First-principles data

Crystal	Symmetry	System	Functional	Remark	Result	experiment
tetragonal Au2Hf	I4/mmm	at a pressure of 4 GPa	DFT-PBE	-	D(E) averaged from about 0.2 eV below to about 0.2 eV above E_F 0.466 states/eV per atom; mean Fermi velocity ⟨v_F⟩ 3.020 10⁵ m/s	-
tetragonal NbP	I4_1md	-	DFT-PBE	-	lowest zone-center optical phonon frequency (negative if imaginary) 179.2 cm^-1	-
monoclinic MnPTe3	C2/m	-	DFT (LDA)	-	D(E) averaged from about 0.2 eV below to about 0.2 eV above E_F 0.513 states/eV per atom; maximum atom-resolved spin moment 3.030 μ_B	-
ZrSi7C8	P3m1	on the lattice of GeSi7C8	HSE06@PBE	-	calculated lowest direct bandgap 1.911 eV	-
rhombohedral CdO3Sn	R32	+2.25% strain along [1-100], no Poisson relaxation	DFT-PBEsol	-	calculated lowest direct bandgap 0.496 eV	unstrained CdO3Sn (Pnma): optical gap = 3.0 eV (at an unstated temperature)
tetragonal perovskite NO2SrTa	-	-	DFT-PBEsol	-	aggregate shear-wave velocity V_S 3.948 km/s; Debye temperature from elastic constants 556.7 K	-
tetragonal ordered CdS0.5Se0.5	P4/mmm	-	DFT-PBEsol	-	V/N 20.9 Å³/atom	-
trigonal CGePb	P3m1	-	DFT-PBE	doubtful: it includes the strain energy of another functional's geometry	enthalpy of formation 0.92 eV/atom	-
trigonal Se5Te3Ti3W	P3m1	at a pressure of 1 GPa	rVV10	-	V/N 23.7 Å³/atom	-
rhombohedral BiLaO6Sc2	R32	-	DFT-PBE	-	m_e* 0.51 m_e	-
TeMoS6	P4/mmm	at 4 GPa	vdW-DF-C09	doubtful	D(E) averaged from about 0.2 eV below to about 0.2 eV above E_F 0.707 states/eV per atom	-
rhombohedral CoCu2Ni	R-3m	-	DFT-PBEsol	-	V/N 10.8 Å³/atom	-